Calculated properties

Within SOGGA, the (100) surface of Mg2Cd3S5 (space group I-4m2) (4.1 Å film) is found to have an ionization potential of 6.10 eV.
The (010) face of monoclinic barium dicarbide (BaC2) (space group C2/c, #15) (4.7 Å thick) was studied in r2SCAN meta-GGA, where its ionization potential equals 4.43 eV.
The (010) face of monoclinic HfPdSi (hafnium palladium silicide) (space group P21/m, #11) (3.9 Å thick) was studied in DFT (PBEsol), where its ionization potential equals 4.45 eV.
The (010) surface of Hg2Zn3S5 (space group Imm2) (9.9 Å film) was studied in GAM, where its ionization potential equals 5.73 eV.
Within HSE06 hybrid DFT, the (11-20) face of rhombohedral ordered Mg0.25Hg0.5Zn0.25Te (space group R3m, #160) (11.3 Å thick) is found to have an ionization potential of 5.56 eV.
Within DFT-LDA, the (010) surface of KHO (space group P21/c) (9.8 Å film) is found to have an ionization potential of 4.35 eV.
The (0001) face of hexagonal Ca3InN3 (calcium indium nitride) (space group P63/m, #176) (12.5 Å thick) was studied in HISS+SOC, where its ionization potential equals 4.70 eV.
Within HSE06 hybrid DFT, a nanosheet of ordered In0.75Ga0.25Se0.75S0.25 is found to have an ionization potential of 6.54 eV.
The Se_Br defect (next to 1 Ca and 2 Pb) in a sheet of Ca2PbBr6 (calcium lead bromide) (1/18 substitution) was studied in r²SCAN+rVV10, where its ionization potential equals 6.75 eV.
The (100) face of tetragonal Li2BaAs2 (lithium barium arsenide) (space group I4/mmm, #139) (6.7 Å thick) was studied in DFT (PBEsol), where its ionization potential equals 2.77 eV.
The (010) face of monoclinic Mg6S5Se (space group C2/m, #12) (5.5 Å thick) was studied in r2SCAN meta-GGA, where its ionization potential equals 4.81 eV.
The (010) face of orthorhombic Cd2HgS3 (cadmium mercury sulfide) (space group Cmc21, #36) (7.2 Å thick) was studied in TM, where its ionization potential equals 5.83 eV.
Within DFT (PBEsol), the (010) face of monoclinic LaAuS2 (lanthanum gold sulfide) (space group C2/m, #12) (4.6 Å thick) is found to have an ionization potential of 5.56 eV.
The (100) face of tetragonal ordered Sr0.5Ca0.5Te2 (space group P4/nbm, #125) (6.8 Å thick) was studied in r2SCAN meta-GGA, where its ionization potential equals 5.51 eV.
Within r²SCAN+D4, the (10-10) face of trigonal In6N3PAs2 (space group P31m, #157) (11.5 Å thick) is found to have an ionization potential of 4.83 eV.
The (11-20) face of trigonal Cs2PbF6 (cesium lead fluoride) (space group P-3m1, #164) (9.6 Å thick) was studied in r2SCAN meta-GGA, where its ionization potential equals 8.56 eV.
Within r2SCAN meta-GGA, the (100) surface of CdZn2SSe2 (space group I-4m2) (4.0 Å film) is found to have an ionization potential of 5.78 eV.
The (001) face of orthorhombic Ba5Sb4 (barium antimonide) (space group Cmce, #64) (13.5 Å thick) was studied in DFT-LDA, where its ionization potential equals 2.16 eV.
The (11-20) face of trigonal ordered Mg0.25Cd0.5Zn0.25Se (space group P3m1, #156) (4.2 Å thick) was studied in HISS, where its ionization potential equals 6.97 eV.
Within HSE06 hybrid DFT, Se substituting for S in a sheet of In2TeS (1 in 9) (remark: doubtful) is found to have an ionization potential of 6.19 eV.
The (010) face of monoclinic Ca4PBr5 (space group C2/m, #12) (4.2 Å thick) was studied in DFT (PBEsol), where its ionization potential equals 4.74 eV.
Within r²SCAN+rVV10, a nanosheet of orthorhombic germanium(II) sulfide (space group Pnma, #62) (2 layers thick) is found to have an ionization potential of 5.07 eV. In the lab, GeS (orthorhombic (GeS-type, Pnma)) shows an ionisation energy of 5.7 eV (photoemission).
Within HSE06+SOC, a nanosheet of cobaltic chloride (CoCl3) is found to have an ionization potential of 8.21 eV.
The (010) face of monoclinic SnGe5 (tin germanide) (space group P21/m, #11) (H-terminated 8.2 Å slab) was studied in vdW-DF-cx, where its ionization potential equals 4.46 eV.